With PBE+D3, we obtain for Cs₂NaAuCl₆ (space group I4/mmm) (P = 3 GPa) a calculated E_gap of 0.69 eV.

When Ba2PbO4 (I4/mmm) is measured, the volume is 17.53 Å³/atom (diffraction). Calculations on Ruddlesden-Popper barium orthoplumbate (space group I4/mmm) with DFT (LDA) yield a cell volume per atom of 17.4 Å³/atom.

As measured, unstrained CuGaSe2 (chalcopyrite, I-42d) has a highest zone-centre phonon of 273 cm⁻¹ (single crystal, E mode, Raman). With DFT-PBEsol, we obtain for chalcopyrite CuGaSe2 (space group I-42d) (+1% uniaxial strain along [110]) (remark: without LO-TO splitting) a highest Γ-point phonon frequency of 242 cm⁻¹.

In the lab, SnTe (Fm-3m) shows a volume of 31.45 Å³/atom (diffraction). With SevenNet-0 (machine-learned potential), we obtain for rock-salt SnTe (space group Fm-3m) a cell volume per atom of 32.9 Å³/atom.

With PBE+D3(BJ), we obtain for MoReP₂Cl₂ (space group Cm) (ε_biax = -3% in the (100) plane) a length of lattice vector a of 12.75 Å, a b lattice parameter of 3.056 Å, a lattice parameter c of 5.239 Å, a D_calc of 6.840 g/cm³, an average nearest-neighbor distance of 2.394 Å and a smallest first-neighbour distance of molybdenum of 2.397 Å.

Calculations on NaAgO (space group I4/mmm) with MACE-MPA-0 (machine-learned potential) yield an enthalpy of formation of -0.91 eV per atom.

In the lab, Li2O (Fm-3m) shows a density of 2 g/cm³ (293 K). With DFT (LDA), we obtain for Li₂O (lithium oxide) (space group Pn-3m) a D_calc of 1.462 g/cm³, an average nearest-neighbor distance of 1.766 Å, a length of lattice vector a of 4.079 Å and a mean distance between the lithium site and the 2 closest atoms of 1.766 Å.

Calculations on Ni₄Au₂Ge₇ (space group C2/m) with DFT-PBE yield a maximum local spin moment of 0.000 μ_B.

Experimentally, Na2MgC2O6 (R-3) at ambient pressure has a = 4.96, c = 16.53 Å. Experimentally, Na2MgC2O6 (eitelite, R-3) at ambient pressure has a density of 2.737 g/cm³. Calculations on eitelite Na₂MgC₂O₆ (P = 2.5 GPa) with DFT-PBE yield a length of lattice vector a of 4.951 Å, a lattice parameter c of 16.28 Å, a D_calc of 2.743 g/cm³, an average nearest-neighbor distance of 1.555 Å, a smallest first-neighbour distance of sodium of 2.322 Å and a longest Na bond length in the first coordination shell of 2.322 Å.

With DFT-PBEsol, we obtain for FeCo₂Pd (space group P2/m) an enthalpy of formation of 0.07 eV per atom.

With PBE+D3(BJ), we obtain for tetragonal bismuth oxybromide (space group P4/nmm) (ε_biax = +2.4% in the (001) plane) a static dielectric constant ε0 of 76.1.

As measured, unstrained TiO2 (anatase, I41/amd) has a smallest direct gap of 3.98 eV (experiment quoted from earlier work). Calculations on anatase titanium dioxide (space group I4₁/amd) (ε_biax = +1.5% in the (001) plane) with GFN1-xTB (tight binding) yield a calculated smallest direct gap of 1.735 eV.

With DFT-PBEsol, we obtain for AgMg₂OH₃ (space group P4/mmm) an enthalpy of formation of -0.55 eV per atom.

Calculations on Se (selenium) (space group Pm-3m) (+3.6% equibiaxial strain in (001), other strain components zero) with PBE+SOC (remark: doubtful) yield an average Fermi velocity of 13.17 10⁵ m/s and an E_strained − E_unstrained of 28.51 meV per atom.

Calculations on Ga₃AlAs₄ (space group Cm) (ε_biax = -0.5% in the (001) plane) with DFT-PBEsol yield a longest Ga bond length in the first coordination shell of 2.451 Å and a lattice strain Δd/d0 of the (001) planes of 0.378 %.

Calculations on PbTi2SnO6 (space group P4/mmm) with SCAN yield a calculated smallest direct gap of 1.601 eV.

With DFT-PBEsol, we obtain for A15 Mo₃Sn (space group Pm-3n) a cell volume per atom of 16.2 Å³/atom.

Calculations on WGeSi (space group Cm) (+1% [010] uniaxial strain) with DFT (LDA) yield a length of lattice vector a of 12.12 Å, a b lattice parameter of 4.623 Å, a lattice parameter c of 4.576 Å, a D_calc of 11.26 g/cm³, an average nearest-neighbor distance of 2.589 Å and a smallest first-neighbour distance of tungsten of 2.547 Å.

With DFT-PBEsol, we obtain for PdNiAuZn (space group P4₂/mmc) (remark: doubtful: the cells may differ in a second way, such as a distortion that only some of them made, so their differences needn't come from the stated change) a density of states N(E) averaged over approximately EF ± 0.4 eV of 0.707 states/eV per atom and an E − E(F-43m ordering) of -21.33 meV per atom.

Calculations on WSnS₄ (space group P3m1) with optB88-vdW yield a cell volume per atom of 21.1 Å³/atom.

Calculations on Al4SbAs3 (space group P-43m) (+1.5% biaxial strain in the (001) plane) with GFN1-xTB (tight binding) yield a lowest ω_opt(Γ) (< 0 if imaginary) of 14.91 cm⁻¹.

With DFT-PBEsol, we obtain for a sheet of TaNbS2Se2 (-1% uniaxial strain along a shortest lattice vector) a work function φ of 5.02 eV.

Calculations on Cd₄S₃Se (space group R3m) (ε_biax = +1% in the (0001) plane) with PBE+D3(BJ) yield a direction-averaged hole mass mh (harmonic mean) of 0.304 mₑ.

As measured, C (R-3m) has a volume of 8.74 Å³/atom (diffraction). Calculations on rhombohedral graphite (carbon) (relaxed from C2/m) with DFT (LDA) yield a cell volume per atom of 8.4 Å³/atom.